Calculated properties

DFT-HSE06 run on trigonal GaCsH3 in P-3m1, No. 164 finished: calculated E_gap = 3.10 eV
DFT-r2SCAN run on Sr2La2Sc2O7S in Cmmm finished: density = 5.06 g/cm^3, formation energy ΔE_cp relative to the most competing phases = 52 meV/atom, atomization energy per atom = 6.49 eV atom⁻¹
DFT-HSE06 run on orthorhombic GaMnO3 in Ibca, No. 73 finished: calculated E_gap = 3.27 eV
r2SCAN+rVV10 run on triclinic Ir8As8Te3Se5 in P1, No. 1 finished: bulk modulus B_0 = 159 GPa
the study of a defect (r2SCAN, along one configuration coordinate) run on orthorhombic InAgGeS4 in Pna2_1, No. 33, Ga_Ge finished: Huang–Rhys parameter S of the defect center = 10.3, room-temperature linewidth of the acceptor emission band = 0.32 eV
DFT-r2SCAN run on cubic IrScTe in F-43m, No. 216 finished: formation energy per atom = -1.02 eV atom⁻¹
r2SCAN+U run on Ba3Ni6V2O8(AsO4)4 in P1, neutral Ni vacancy, Ni-rich finished: ΔE_f = 5.15 eV
DFT-r2SCAN run on tetragonal V7Zr8Ge8 in P-4m2, No. 115 finished: atomic volume = 17.7 Å3/atom
DFT-r2SCAN run on orthorhombic ordered WSe0.5S1.5 in Pnma, No. 62 finished: formation energy per atom = -0.83 eV atom⁻¹
DFT-r2SCAN run on AuCu3-type lanthanum tristannide finished: modulus of elasticity in shear = 24 GPa, Young's modulus E = 64 GPa [lab value: Young's modulus = 64 GPa (nanoindentation)]
DFT-r2SCAN run on monoclinic Hf10C6As5 in P2/m, No. 10 finished: density = 11.08 g/cm^3, formation energy ΔE_cp relative to the most competing phases = 93 meV/atom, atomization energy per atom = 6.87 eV atom⁻¹, DOS(E_F) = 0.41 per eV per atom
DFT-r2SCAN run on CaTi6C3O6 in P-31m finished: formation energy per atom = -2.42 eV atom⁻¹
DFT-r2SCAN run on triclinic K2ZrO4 in P-1, No. 2 finished: formation energy per atom = -2.33 eV atom⁻¹
r2SCAN+rVV10 run on monoclinic Pd2Mn3 in C2/m, No. 12 finished: atomic volume = 14.5 Å3/atom
r2SCAN+rVV10 run on CsZr12Si12Te7Se5I in Amm2 finished: magnetic moment = 0.00 μB per atom
DFT-HSE06 run on monoclinic Sr5O10As2 in P2_1, No. 4 finished: formation energy per atom = -2.40 eV atom⁻¹
DFT-r2SCAN run on λ-lanthanum borate finished: density = 5.30 g/cm^3, formation energy ΔE_cp relative to the most competing phases = -69 meV/atom, atomization energy per atom = 7.07 eV atom⁻¹ [lab value: LaBO3 (high-temperature monoclinic, P21/m): density = 5.12 g/cm³ (X-ray density)]
r2SCAN+rVV10 run on cubic germanium diselenide in Fd-3m, No. 227 finished: bulk modulus B_0 = 49 GPa
DFT-PBEsol run on tetragonal Nb4Zr4Si8Sb4Se3S in P4mm, No. 99 finished: formation energy per atom = -0.86 eV atom⁻¹
DD-r2SCANH run on AlPS4 in P21/c finished: DD-r²SCANH direct–fundamental gap difference E_g,dir − E_g = 0.07 eV
DFT-r2SCAN run on tetragonal Au4YLi2 in I4/mmm, No. 139 finished: atomic volume = 18.2 Å3/atom
HSE06 with spin-orbit coupling run on monoclinic Cu8SrBa3Te8 in Pm, No. 6 finished: difference between the direct and fundamental band gaps (HSE06+SOC) = 0.00 eV, SOC-induced band gap narrowing (HSE06) = 0.17 eV
DFT-PBEsol run on monoclinic Sc6BaTe8 in P2/m, No. 10 finished: density = 5.38 g/cm^3, formation energy ΔE_cp relative to the most competing phases = 43 meV/atom, DOS(E_F) = 0.46 per eV per atom
DFT-r2SCAN run on trigonal Ag9Li3Te2 in P-3, No. 147 finished: atomic volume = 20.9 Å3/atom
DFT-r2SCAN run on Nb5Ge3 in I4/mcm finished: density = 8.43 g/cm^3, formation energy ΔE_cp relative to the most competing phases = -38 meV/atom, atomization energy per atom = 6.03 eV atom⁻¹, DOS(E_F) = 0.41 per eV per atom [lab value: density = 8.55 g/cm³ (W5Si3 type, X-ray density)]
DFT-r2SCAN run on AuGaAl in F-43m, (110) surface finished: surface energy = 1.11 J m-2
r2SCAN+rVV10 run on triclinic Cd11Hg6PbSe6S12 in P1, No. 1, (-121) facet finished: surface energy = 0.40 J m-2
DFT-r2SCAN run on tetragonal NbTi4N5 in I4/mmm, No. 139 finished: atomic volume = 9.8 Å3/atom
DFT-r2SCAN run on NiZnAs in P4/nmm, (001) surface, no spin finished: E_vac − E_F = 4.46 eV
DFT-r2SCAN run on trigonal CuHf32C28S8 in P-3m1, No. 164 finished: magnetic moment = 0.00 μB per atom
DFT-r2SCAN run on hexagonal GaCo3Ce2 in P6_3/mmc, No. 194 finished: formation energy per atom = -0.18 eV atom⁻¹
DFT-r2SCAN run on orthorhombic CaB5O7F3 in Cmc2_1, No. 36, neutral v_O finished: net moment change per monovacancy (ΔM_vac) = 0.00 μB